Compound; Symmetry; System; Method; Remark; Result; measured
Lu3OTi; P4/mmm, no. 123; in the Gd3TiO lattice; HSE06 hybrid DFT; -; "density of states within about 0.4 eV of the Fermi level 0.591 states/eV per atom; spin polarisation near the Fermi level -40.10 %; largest spin moment on one atom 1.953 μB"; -
B3ReU; P63/mmc, no. 194; uniaxial strain ε = +0.8% along [11-20]; rMS-RPBEl; -; volume 11.3 Å³/atom; unstrained B3ReU (P63/mmc): volume 11.40 Å³/atom (diffraction)
AsBaO3; Fm-3m, no. 225; -; MACE-MPA-0 (machine-learned potential); -; bulk modulus 142 GPa; -
MoPt3; P63/mmc, no. 194; -; MEAM (force field); -; "shear modulus (Hill average) 72.03 GPa; Young's modulus (Hill average) 198.6 GPa; energy relative to the Pmmn structure 34.44 meV/atom; Poisson's ratio (Hill average) 0.379; longitudinal speed of sound in a polycrystal 4.396 km/s; transverse speed of sound in a polycrystal 1.944 km/s"; -
BiCo3CuIn; P3m1, no. 156; -; WC; -; magnetic moment 0.24 μB/atom; -
Pb3SnSe2Te2; P4/mmm; +1.5% uniaxial strain along [110]; BLYP; -; calculated band gap 0.26 eV; -
CsGaTe2; Ama2, no. 40; -; TPSS; -; hole mass (harmonic mean over directions) 0.869 m_e; -
LiMgSc8Au2Zn4; P2/m; -; r2SCAN meta-GGA; -; volume 19.5 Å³/atom; -
Pb2STe; P4/mmm, no. 123; -; MACE-MPA-0 (machine-learned potential); -; formation energy -0.41 eV/atom; -
Ba3CaS4; I4/mmm, no. 139; -; evGW@r2SCAN; -; calculated band gap 3.96 eV; -
Ba4Br4Si; C2/m, no. 12; -; PET-MAD-S 1.6 (machine-learned potential); -; bulk modulus 15 GPa; -
AlMg2Zn; P4mm, no. 99; -; SOGGA; without LO-TO splitting; highest zone-center phonon 262 cm-1; -